W3TaC2 [P6_3/mmc, #194]; DFT (PBE) (remark: doubtful: it includes the strain energy of another functional's geometry); enthalpy of formation 0.1 eV/atom
VSi [Amm2, #38]; DFT (PBEsol); mean density of states in a window of roughly ±0.2 eV centred on EF 0.550 states/eV per atom; average Fermi velocity 4.451 10⁵ m/s
NbTaCN [P3m1, #156]; DFT (PBEsol) (remark: without LO-TO splitting); highest optical phonon frequency at Γ 687 cm⁻¹
TaSe2 (tantalum diselenide) [Pa-3, #205]; DFT-LDA; atomic volume 21 Å³/atom [experimental value: TaSe2 (P63/mmc): volume 21.75 Å³/atom (diffraction)]
AlInC [F-43m, #216]; DFT (PBE); density of states at the Fermi level 0.280 states/eV per atom
LiPtGa2 [Fm-3m]; vdW-DF2; lowest optical phonon frequency at Γ (imaginary shown as negative) 104.8 cm⁻¹
Pb4HgPt [I422, #97]; DFT (PBE); D_calc 12.53 g/cm³; mean NN distance 3.067 Å; unit cell dimension a 7.558 Å; c-axis length 5.682 Å; average Pt-site bond length (10 nearest neighbors) 3.112 Å
Zn2CdMg3Te6 [P3m1, #156]; MACE-MPA-0+D3(BJ) (machine-learned potential); VRH shear modulus G 13.94 GPa; Hill-averaged Young's modulus 37.90 GPa; elastic stiffness coefficient c11 68.05 GPa; elastic stiffness coefficient c12 35.08 GPa; elastic stiffness coefficient c13 30.33 GPa; elastic stiffness coefficient c33 76.12 GPa
MgZn3Se4 [Pm-3m]; SevenNet-l3i5 (machine-learned potential); aggregate compressional wave velocity VP 4.441 km s⁻¹; polycrystalline transverse sound velocity 2.377 km s⁻¹; Debye temperature from elastic wave velocities 292.1 K
Li2ScTaS4 [P2/m], +3% uniaxial strain along [010]; PET-MAD-S 1.6 (machine-learned potential); atomic volume 17 Å³/atom
Cu2PbGeSe4 [I-4]; RPBE (remark: doubtful: so small a gap may close between the k-points); calculated E_gap 0.1 eV
NiPtIr2Si4 [Pm, #6], (001) in-plane biaxial strain of -1%; DFT (PBEsol); atomic volume 14 Å³/atom
TiRuSrBaO6 [P4_2/mmc, #131]; DFT (PBEsol); spin polarisation in the vicinity of the Fermi level -1.62 %
CuInTe2 [C2/m], -0.5% biaxial strain in the (100) plane; MACE-MPA-0 (machine-learned potential); strain energy per atom 0.206 meV atom⁻¹; average in-plane stress (σxx + σyy)/2 (tensile > 0) -0.251 GPa
Nb2S5 [I4/mmm]; WC; enthalpy of formation -0.5 eV/atom
Cu2GaAlO4 [P-3m1]; DFT (r2SCAN); bulk modulus B 182 GPa